vdW-DF-cx gives Cs3AuO (space group P63/mmc) a calculated E_gap of 1.38 eV.
HSE predicts that a Sb_Ge center (site 3 of 4) in Ge5Si3 (space group #38) (on 1 of 20 sublattice sites) has a calculated largest E_g near the Fermi energy of 0.740 eV and a calculated ε(lowest unoccupied) − ε(highest occupied) of 0.000 eV.
HSE gives a Hf_Nb center in NbS (space group #156) (on 1 of 18 sublattice sites) a DOS near E_F (about ±0.4 eV) of 0.484 states/eV per atom.
MGGAC gives a nanosheet of Sn2SSe3 (space group #31) (thickness of 2 layers) (remark: doubtful) an electron affinity (EA) of 5.11 eV.
LDA gives a B_Si center (site 6 of 11) in SnSi11 (space group #6) (on 1 of 22 sublattice sites) (remark: doubtful: it includes the strain energy of another functional's geometry) a substitution energy of 0.83 eV.
BEEF-vdW gives the (110) surface of TiVFeCo (space group F-43m) (6.1 Å film) an E_vac − E_F of 4.65 eV.
LDA gives Tl2Cu2ZrS4 (space group C2/m) (remark: doubtful: the gap is so narrow that the bands may be inverted) a directionally averaged hole effective mass (harmonic mean) of 0.679 m_0.
r²SCAN predicts that BaAg2IrF8 (space group #10) has a spin polarization ratio near the Fermi energy of -53.94 % and a largest atomic spin magnetic moment of 0.550 Bohr magnetons.
r²SCAN gives a Ni_Al× center in Ni4Cu3Al (space group #25) (32 atoms per supercell) a mean outward displacement of first-shell atoms from the defect site of -0.015 angstrom and a maximum host-atom displacement of 0.108 angstrom.
GGA-PBEsol predicts that Lu3ScC2F4 (space group #8) (remark: doubtful) has a static ε_r of 28.1.
r²SCAN predicts that an Ir_Ti× center in Ti2Ir6B (space group #123) (36 atoms per supercell, pure elements as reference) has an E_form of 5.05 eV.
r²SCAN predicts that Hg substituting for In in InGa2BAs4 (space group R3m) (1 in 4) has a lattice constant a of 3.915 angstrom, a c-axis length of 39.34 angstrom, an average distance from the dopant site to its 4 nearest neighbors of 2.569 angstrom and a lattice volume change on a per-atom basis of -0.610 %.
sX-LDA gives the (11-20) surface of GaAl3AsSb3 (space group P3m1) (10.7 Å film) a calculated minimum direct band gap of 1.314 eV.
r²SCAN predicts that a (100) film of W5Mo4 (about 9 Å thick, with Ta for the outermost W) has an E_vac − E_F of 4.14 eV.
r²SCAN predicts that AuBi (space group #70) has an E_form of 0.02 eV atom⁻¹.
HSE predicts that a (11-20)-oriented surface of LiLa2TaO6 (space group #148) (film thickness 11.3 Å) (remark: doubtful: the cells may differ in a second way, such as a distortion that only some of them made, so their differences needn't come from the stated change) has a calculated minimum direct band gap of 5.438 eV.
rMS-RPBEl gives a V_Se× center (site 2 of 2) in TiPt2S2Se4 (space group #164) (36 atoms per supercell) a DOS near E_F (about ±0.4 eV) of 0.347 states/eV per atom.
r²SCAN predicts that Sr substituting for Ru in FeSi-type RuSi (space group P213) (1 in 16) has a lattice constant a of 4.780 angstrom, an average distance from the dopant site to its 13 nearest neighbors of 2.891 angstrom and a lattice volume change on a per-atom basis of 4.574 %.
HSE predicts that Li substituting for Mg in MgZnSiO4 (space group Pmc21) (1 in 4) (remark: doubtful: it includes the strain energy of another functional's geometry) has a substitution energy of 3.52 eV.
Experiment gives BaHfN2 (P4/nmm) a band gap of 2.17 eV (polycrystal, optical absorption edge). r2SCAN50 gives BaHfN2 (space group P4/nmm) a calculated largest E_g near the Fermi energy of 4.957 eV and a calculated ε(lowest unoccupied) − ε(highest occupied) of 4.957 eV.
r²SCAN predicts that an Al_Ga center (site 2 of 2) in langasite-type La3Ga5SnO14 (on 1 of 10 sublattice sites) has a lattice constant a of 8.271 angstrom, a c-axis length of 5.154 angstrom, an average distance from the dopant site to its 4 nearest neighbors of 1.782 angstrom and a lattice volume change on a per-atom basis of -0.507 %.
As measured, undoped CaSnO3 (R-3) has a band gap of 4.4 eV (powder, optical absorption). HSE predicts that Sc substituting for Ca in CaSnO3 (space group R-3) (1 in 14) has a calculated largest E_g near the Fermi energy of 4.550 eV and a calculated ε(lowest unoccupied) − ε(highest occupied) of 0.000 eV.
WC predicts that InAl2AsSb2 (space group Imm2) has an E_form of -0.20 eV atom⁻¹.
r²SCAN predicts that Mg2NF (space group #227) has a median energy of optical excitations of 8.541 eV.